Calculated properties

We ran PET-OMat-S (machine-learned potential) on PtCo₂Si₆ (P3̄m1) and found that its mean atomic volume is 14 Å3/atom.
We ran MACE-MPA-0 (machine-learned potential) on Ti₃PtSi₄ (Pm) and found that its bulk modulus K is 131 GPa.
When Zn₂NCl (P3m1) ((0001) plane strained biaxially by +1%) is calculated with PET-MAD-S 1.6+D3(BJ) (machine-learned potential), the mean atomic volume is 16 Å3/atom.
We ran DFT (PBE) on BaNCTeCl (P2₁/m) ((100) plane strained biaxially by +2.4%) and found that its unit cell dimension a is 5.963 angstrom, its unit-cell edge length b is 4.768 angstrom, its lattice constant c is 10.50 angstrom, its volumetric mass density is 3.688 g/cc, its average nearest-neighbor distance ⟨dNN⟩ is 2.098 angstrom and its minimum distance from C to its nearest neighbors is 1.184 angstrom.
We ran DFT (PBE) on WMoN2 (Pnnm) (-0.8% biaxial strain in the (001) plane) and found that its distance from molybdenum to the furthest atom in its first coordination sphere is 2.184 angstrom and its strain along the (001) plane normal is 0.657 %.
We ran HSEsol on zinc-blende BP (F4̄3m) (-0.5% uniaxial strain parallel to [111]) and found that its calculated Eg is 1.9 eV. In experiments on unstrained BP (adamantine, F-43m), the band gap is 2.0 eV (300 K).
We ran DFT (PBE) on Sr₂HfTiO₆ (Amm2) (-2% uniaxial strain parallel to [010]) (remark: doubtful) and found that its hole effective mass (harmonic mean over directions) is 1.536 mₑ.
When ScTi₃N₄ (Pm3̄m) is calculated with DFT (PBE), the DOS near EF (about ±0.2 eV) is 0.390 states/eV per atom.
We ran DFT (PBEsol) on ZrPtSi (P4/nmm) and found that its mean atomic volume is 19 Å3/atom. Experiment gives ZrPtSi (Pnma) a volume of 16.17 Å³/atom (295 K, diffraction).
We ran DFT (PBE) on rock-salt LaAs ((001) plane strained biaxially by +1.5%) and found that its strain energy is 6.256 meV/atom and its mean in-plane stress σ∥ (positive = tensile) is 2.254 GPa.
We ran MACE-MPA-0 (machine-learned potential) on HfNbO4 (Pc) and found that its min. optical phonon freq. at Γ (imag. as negative) is 88.06 cm⁻¹.
We ran RPBE on tetragonal rutile SnO₂ and found that its calculated smallest direct gap is 0.511 eV. In the lab, it shows a band gap of 3.6 eV (tetragonal).
When In₅AlN₆ (P3m1) ((0001) plane strained biaxially by +0.75%) is calculated with DFT (PBE), the mean atomic volume is 15 Å3/atom.
When Cd₆SSe₄Te (P3m1) is calculated with Stillinger-Weber (force field), the bulk modulus K is 52 GPa.
We ran PET-OMat-S (machine-learned potential) on Ru₃HgC (Pm3̄m) (at the lattice parameters of Fe₃HgC) (remark: without LO-TO splitting) and found that its top zone-centre optical mode is 656 cm⁻¹.
We ran r²SCAN+D3(BJ) on Al2Ga6Te3Se3S2 (Pm) (at 4.5 GPa) and found that its distance from selenium to the furthest atom in its first coordination sphere is 2.485 angstrom and its volume change is -10.38 %.
When MgSiSb2 (Pna21) is calculated with TPSS, the calculated smallest direct gap is 1.089 eV.
We ran CHGNet 0.3.0 (machine-learned potential) on a two-dimensional (2D) nanosheet of WSeTe (uniaxially strained by +2.25% along a shortest lattice vector, transverse dimensions unchanged) and found that its min. optical phonon freq. at Γ (imag. as negative) is 92.72 cm⁻¹.
When CaGa₂H₂ (P3̄m1) is calculated with WC, the calculated Eg is 0.0 eV.
When Hf₂ZrSnO₈ (I4̄2m) is calculated with mBJ, the calculated Eg is 5.3 eV.
We ran PET-MAD-S 1.6 (machine-learned potential) on ZrMoCN (P3m1) and found that its mean atomic volume is 11 Å3/atom.
When Li₂SbNbO₆ (Amm2) is calculated with MACE-MPA-0 (machine-learned potential) (remark: without LO-TO splitting), the top zone-centre optical mode is 854 cm⁻¹.
We ran revPBE+D3(BJ) on Cd₃SSe₂ (I4̄m2) and found that its calculated Eg is 1.0 eV.
When LuMn₄Al₈ (I4/mmm) is calculated with WC, the DOS near EF (about ±0.4 eV) is 0.659 states/eV per atom.
When Pb₂ScNbO₆ (Amm2) is calculated with DFT (PBE), the me* is 0.79 mₑ.
We ran PBE+D3(BJ) on ordered Hf₀.₆Zr₀.₄Se₂ (P3̄m1) (biaxially strained by +1% in the (0001) plane, cell otherwise fixed) and found that its min. optical phonon freq. at Γ (imag. as negative) is 13.75 cm⁻¹.
We ran DFT (PBE) on W₂CSi (R3̄m) and found that its E_form is 0.1 eV atom⁻¹.
We ran revPBE+D3(BJ) on InAl₂NP₂ (P3m1) and found that its mean atomic volume is 18 Å3/atom.
We ran DFT (PBE) on GeSi5N8 (I-4) (+2.25% biaxial strain in the (100) plane, other dimensions held) and found that its average nearest-neighbor distance ⟨dNN⟩ is 1.781 angstrom, its minimum distance from Si to its nearest neighbors is 1.762 angstrom and its distance from silicon to the furthest atom in its first coordination sphere is 1.802 angstrom.
We ran GFN1-xTB (tight binding) on WMoS₂Se₂ (Pm) (biaxially strained by +2% in the (001) plane, cell otherwise fixed) and found that its me* is 0.88 mₑ.
When AuGa2 (P-3m1) is calculated with DFT (PBEsol), the bulk modulus K is 81 GPa.
We ran PET-OMAD-S (machine-learned potential) on Ti3V3Al2C4 (P3m1) and found that its min. optical phonon freq. at Γ (imag. as negative) is 79.45 cm⁻¹.